[HSE06] Pb5S2SeTe2 (space group C2/m) (remark: doubtful: it includes the strain energy of another functional's geometry): formation energy = -0.51 eV/atom
[r²SCAN] RbSc₂Cl₇ (space group Cmmm), +3% biaxial strain in the (001) plane: longest distance from Rb to its first shell of neighbours = 3.527 Å, strain normal to the (001) plane = -0.827 %
[r²SCAN] Pb₃SnS₄ (space group P4/mmm): volume = 26.2 Å³/atom
[LDA] Ba4N2FCl (space group R-3m): volume = 23.6 Å³/atom
[r²SCAN] MgHf₂Rh (space group P4mm), at 6 GPa: lowest optical phonon at the zone centre (negative if imaginary) = 123.8 cm⁻¹
[rev-vdW-DF2] Ti₂AlC (space group R-3m): formation energy = -0.74 eV/atom
[optPBE-vdW] Ta₃Si₄ (space group I4/mmm): density of states within about 0.2 eV of the Fermi level = 0.423 states/eV per atom
[PET-OMAD-S (machine-learned potential)] Ti₂MoCN₂ (space group I4/mmm) (remark: without LO-TO splitting): highest zone-center phonon = 603 cm-1
[PBEsol+SOC] Zr₂CrN (space group R-3m): density of states within about 0.2 eV of the Fermi level = 1.084 states/eV per atom, largest spin moment on one atom = 3.195 μB, largest orbital moment on one atom, in size = 0.028 μB
[LDA] SrTiSi₂O₇ (space group Cmcm): theoretical smallest direct gap = 3.767 eV
[r²SCAN] Cu2SO (space group Fmmm) (remark: doubtful): highest zone-centre vibration of the computed cell = 451.8 cm⁻¹
[HSE06] BaMgOS (space group P6₃mc): theoretical band gap = 4.60 eV
[PBEsol] HfVCN (space group Pmn2₁): volume = 10.7 Å³/atom
[HSE06] B8 aluminum arsenide, +2% uniaxial strain along [0001]: volume = 18.2 Å³/atom [lab value: unstrained AlAs (F-43m): volume = 22.67 Å³/atom (diffraction)]
[v2-sregTM] 33R-silicon carbide, +1% biaxial strain in the (11-20) plane, other dimensions held: theoretical band gap = 1.98 eV [lab value: unstrained SiC (33R, R3m): band gap = 3.0 eV]
[PBEsol] RhTeS₂ (space group C2/m), +2.4% biaxial strain in the (001) plane, other dimensions held: lowest optical phonon at the zone centre (negative if imaginary) = 53.40 cm⁻¹